Compound & Space group & Case & Method & Remark & Result & observed \\
\hline
rhombohedral Tm$_2$Zn$_{17}$ & R$\bar{3}$m, No. 166 & compare: elements & RPBE & 4f levels left out & GGA-RPBE atomic volume 16.54 Å3/atom; formation energy computed using the RPBE functional -0.203 eV/atom & volume 15.91 Å³/atom (diffraction) \\
B20 PtGa & - & compare: structure & RPBE & - & GGA-RPBE atomic volume 15.68 Å3/atom; formation energy computed using the RPBE functional -0.614 eV/atom & formation enthalpy -114.6 kJ/mol (298 K, direct synthesis calorimetry) \\
cubic Mo$_6$IrSi & Pm$\bar{3}$, No. 200 & compare: mixture & RPBE & - & GGA-RPBE atomic volume 15.38 Å3/atom; formation energy computed using the RPBE functional -0.212 eV/atom & - \\
triclinic BaAl$_2$TeI$_6$ & P1, No. 1 & compare: mixture & RPBE & - & GGA-RPBE atomic volume 58.70 Å3/atom; formation energy computed using the RPBE functional -1.025 eV/atom & - \\
K2TaSbO6 & Fm-3m & compare: mixture & RPBE & - & GGA-RPBE atomic volume 13.31 Å3/atom; formation energy computed using the RPBE functional -1.888 eV/atom & - \\
tetragonal PdBi$_2$ & I4/mmm, No. 139 & compare: structure & RPBE & - & GGA-RPBE atomic volume 26.31 Å3/atom; formation energy computed using the RPBE functional -0.196 eV/atom & volume 24.46 Å³/atom (diffraction) \\
orthorhombic KBSe$_2$ & Fddd, No. 70 & compare: mixture & RPBE & - & GGA-RPBE atomic volume 29.08 Å3/atom; formation energy computed using the RPBE functional -0.584 eV/atom & - \\
tetragonal FeNi$_2$P$_2$ & P$\bar{4}$m2, No. 115 & compare: mixture & RPBE & - & GGA-RPBE atomic volume 12.26 Å3/atom; formation energy computed using the RPBE functional -0.412 eV/atom & - \\
hexagonal SrPd$_9$As$_2$P$_3$ & P6$_3$/mmc, No. 194 & compare: mixture & RPBE & - & GGA-RPBE atomic volume 18.39 Å3/atom; formation energy computed using the RPBE functional -0.524 eV/atom & - \\
NbPdZn2 & Fm-3m & compare: mixture & RPBE & - & GGA-RPBE atomic volume 15.71 Å3/atom; formation energy computed using the RPBE functional -0.102 eV/atom; highest RPBE on-site magnetic moment 0.38 Bohr magnetons & - \\
AlAsO4 & Cmmm & compare: structure & RPBE & - & GGA-RPBE atomic volume 9.56 Å3/atom; formation energy computed using the RPBE functional -1.695 eV/atom & AlAsO4 (P3121): volume 13.68 Å³/atom (diffraction), formation enthalpy -1431.1 kJ/mol (298.15 K) \\